We ran DFT-PBE on B2 TiCo in Pm-3m and found that its V/N is 13 Å3/atom. When Hf2CaBaO6 in I-42m (fixed SrCaHf2O6 cell) is calculated with DFT-PBE, the harmonic average of the effective mass of holes over crystal directions is 1.279 m_e. When tin(IV) oxide (SnO2) in P3_221 (under an applied pressure of 16 GPa) is calculated with PET-MAD-S 1.6 (machine-learned potential), the V/N is 11 Å3/atom. In experiments on SnO2 (P42/mnm) at ambient pressure, the volume is 11.97 Å³/atom (diffraction). We ran DFT-PBEsol on SnSi7C4Ge4 in P3m1 (-0.8% biaxial strain parallel to (0001)) and found that its lattice parameter a is 3.501 Å, its lattice constant c is 23.82 Å, its ρ is 4.293 g/cc, its mean nearest-neighbour distance is 2.064 Å, its shortest Ge–neighbor distance in the first coordination shell is 2.270 Å and its maximum first-shell bond length around germanium is 2.387 Å. When rock-salt zinc monoxide (-1% axial strain in the [110] direction) is calculated with DFT-PBEsol, the energy relative to the unstrained structure is 0.652 meV atom⁻¹ and the uniaxial stress (tension positive) is -2.006 GPa. We ran DFT-PBEsol on CsCl-type ruthenium monoaluminide and found that its C44 is 138.1 GPa, its Poisson's ratio (Voigt–Reuss–Hill average) is 0.275, its aggregate compressional wave velocity V_P is 6.829 km/s, its isotropic aggregate V_S is 3.805 km/s and its θ_D^el is 534.2 K. Experiment gives it a Poisson's ratio of 0.28 (polycrystal, experimental column of Table 8). We ran optB88-vdW on LiPdAl2 in Fm-3m and found that its E_f is -0.6 eV atom⁻¹. We ran DFT (LDA) on thortveitite-type magnesium diarsenate in C2/m and found that its electron effective mass is 0.39 m_e. When 4H-zinc monosulfide (-1.5% biaxial strain parallel to (0001)) is calculated with DFT-PBE (remark: without LO-TO splitting), the top zone-centre optical mode is 331 cm⁻¹. Experimentally, unstrained ZnS (F-43m) has a highest zone-centre phonon of 277 cm⁻¹ (Raman scattering at room temperature). When a freestanding sheet of Ge2SeTe (in-plane uniaxial ε = +2%, ⊥ shortest lattice translation, other dimensions kept constant) is calculated with rev-vdW-DF2, the VBM depth below vacuum is 4.6 eV. When beta-Ge3N4 in P63/m is calculated with DFT-r2SCAN, the θ_D^el is 589.0 K. We ran DFT-PBEsol on SnZrBa2Se6 in P4/mmm and found that its V/N is 29 Å3/atom. When ScGaO3 in C2/m (+3.38% shear strain between [001] and [010]) is calculated with PET-OMat-S (machine-learned potential), the energy relative to the unstrained structure is 2.446 meV atom⁻¹ and the τ is 1.894 GPa. We ran rev-vdW-DF2 on PbGeO2 in Cm (under an applied pressure of 0.5 GPa) and found that its harmonic average of the effective mass of holes over crystal directions is 3.116 m_e. We ran DFT-PBE on high quartz (silicon(IV) oxide) (-1% biaxial strain parallel to (11-20)) and found that its theoretical energy band gap is 5.5 eV. In the lab, unstrained SiO2 (hexagonal, P3121) shows a band gap of 8.9 eV (direct). We ran DFT (LDA) on Ge2V2Te5 in P-3m1 and found that its E_f is -0.1 eV atom⁻¹. When Al2TiHf3C2 in P3m1 (+1.5% biaxial strain parallel to (10-10)) is calculated with vdW-DF-C09, the D(E) averaged from about 0.2 eV below to about 0.2 eV above E_F is 0.324 states/eV per atom. When TiZr2HfO8 in Pm is calculated with DFT-PBEsol (remark: doubtful), the electron effective mass is 2.92 m_e. We ran HSE06@PBE on AlGa2InO6 in R3 (R3 ordering, 77% unlike pairs) and found that its theoretical energy band gap is 3.9 eV. We ran DFT-PBEsol on NbScAs2 in P-6m2 (remark: without LO-TO splitting) and found that its top zone-centre optical mode is 307 cm⁻¹. We ran PBE+D3(BJ) on 1T-PtSe2 in P-3m1 (+1.5% biaxial strain in the (0001) plane) and found that its V/N is 20 Å3/atom. Measurements on unstrained PtSe2 (P-3m1) find a volume of 20.18 Å³/atom (diffraction). When Rb3BrI2 in P4/mmm is calculated with DFT-PBEsol, the V/N is 39 Å3/atom. We ran LAK on Sn5MgO6 in Cm and found that its theoretical direct band gap is 2.046 eV. When HfTiO4 in Pc (+1% biaxial strain in the (001) plane) is calculated with revPBE, the electron effective mass is 2.40 m_e. When ZrHf3O8 in P-4m2 (under an applied pressure of 12 GPa) is calculated with DFT-PBE, the electron effective mass is 0.94 m_e. We ran DFT-PBE on SnNiCuAg in Pmm2 (-3% axial strain in the [001] direction) and found that its V/N is 15 Å3/atom. When Ga3InN4 in Pm is calculated with DFT-PBE (remark: doubtful), the ε_∞ (isotropic average) is 7.650 and the directionally averaged long-wavelength refractive index is 2.766. We ran DFT (LDA) on Cu2SSe in P3m1 and found that its theoretical energy band gap is 0.0 eV. When Sn2GeSiO8 in C2 (-1.5% axial strain in the [100] direction) is calculated with PBE+D3, the theoretical energy band gap is 2.7 eV. When tetragonal tin(II) oxide is calculated with rev-vdW-DF2, the ρ is 6.243 g/cc, the mean nearest-neighbour distance is 2.246 Å, the lattice parameter a is 3.846 Å, the lattice constant c is 4.845 Å and the mean distance d_avg of the 4 nearest atoms from the Sn site is 2.246 Å. Measurements on SnO (P4/nmm) find a density of 6.5 g/cm³ and a = 3.804, c = 4.826 Å (tetragonal PbO (B10) type). We ran DFT-PBEsol on Al2In2P3Sb in Amm2 and found that its ρ is 4.167 g/cc, its mean nearest-neighbour distance is 2.468 Å, its lattice parameter a is 4.104 Å, its lattice constant b is 8.299 Å, its lattice constant c is 11.66 Å and its mean distance d_avg of the 4 nearest atoms from the Al site is 2.459 Å. We ran PBEsol+D3(BJ) on Ga5InN6 in P3m1 and found that its theoretical direct band gap is 0.801 eV.